formula  symmetry  case  lab value  theory  remark  highest zone-center phonon [cm-1]
TiNiSi2  P4/mmm  (001) biaxial strain, ε = +3%  -  PBEsol  without LO-TO splitting  396
zinc-blende indium monoarsenide  -  -  highest zone-centre phonon = 216.3 cm⁻¹ (Raman line scan)  PBE  without LO-TO splitting  200
cubic strontium tin oxide  -  -  -  PET-OMat-S (machine-learned potential)  without LO-TO splitting  654
CrIn2O4  Fd-3m  -  -  MACE-MPA-0 (machine-learned potential)  not the ground state; without LO-TO splitting  509